Calculated properties

BaPt5Ga2 (Immm) by r2SCAN -> field gradient Vzz (Ba) -6.22 ×10²¹ V/m², field gradient's asymmetry (Ba) 0.90, quadrupole coupling size (Ba) 35.5 MHz, highest NQR line (Ba) 20.0 MHz, field gradient Vzz (Ga) 5.83 ×10²¹ V/m², field gradient's asymmetry (Ga) 1
AsCuIn2Se2 (I-4m2) by r2SCAN+rVV10 -> field gradient Vzz (Se) -14.6 ×10²¹ V/m², field gradient's asymmetry (Se) 0.75
Sc2CoInC (P4/mmm) by r2SCAN -> field gradient Vzz (Sc) -7.89 ×10²¹ V/m², field gradient's asymmetry (Sc) 0.20, quadrupole coupling size (Sc) 42.0 MHz, highest NQR line (Sc) 8.96 MHz, field gradient Vzz (Co) -9.54 ×10²¹ V/m², field gradient's asymmetry (Co) 0.04
C10H14CdN8O2 (P-1) by r2SCAN+rVV10 -> field gradient Vzz (Cd) 2.52 ×10²¹ V/m², field gradient's asymmetry (Cd) 0.98, field gradient Vzz (O) -11.6 ×10²¹ V/m², field gradient's asymmetry (O) 0.71, quadrupole coupling size (O) 7.21 MHz, highest NQR line (O) 2.00 MHz
B3NiTa2 (Fmmm) by r2SCAN -> field gradient Vzz (Ni) -2.15 ×10²¹ V/m², field gradient's asymmetry (Ni) 0.73, quadrupole coupling size (Ni) 8.41 MHz, highest NQR line (Ni) 4.56 MHz
SbZn (P-1) by r2SCAN+rVV10 -> field gradient Vzz (Zn) 7.23 ×10²¹ V/m², field gradient's asymmetry (Zn) 0.16, quadrupole coupling size (Zn) 21.3 MHz, highest NQR line (Zn) 6.37 MHz, field gradient Vzz (Sb) 30.0 ×10²¹ V/m², field gradient's asymmetry (Sb) 0.32
BiInTi4 (Cmmm) by r2SCAN -> field gradient Vzz (In) -11.5 ×10²¹ V/m², field gradient's asymmetry (In) 0.31, quadrupole coupling size (In) 214 MHz, highest NQR line (In) 35.4 MHz, field gradient Vzz (Bi) 7.59 ×10²¹ V/m², field gradient's asymmetry (Bi) 0.74
cubic CsPbBr3 (Pm-3m) by r2SCAN+rVV10 -> field gradient Vzz (Cs) 0.00 ×10²¹ V/m², field gradient Vzz (Pb) 0.00 ×10²¹ V/m², field gradient Vzz (Br) 18.6 ×10²¹ V/m², field gradient's asymmetry (Br) 0.00, quadrupole coupling size (Br) 139 MHz, highest NQR line (Br) 69.5 MHz; vs measured: CsPbBr3 (Pnma): NQR frequency 68.06 MHz (for Br, for ⁷⁹Br, the higher of two lines, at room temperature, by nuclear quadrupole resonance, on a powder)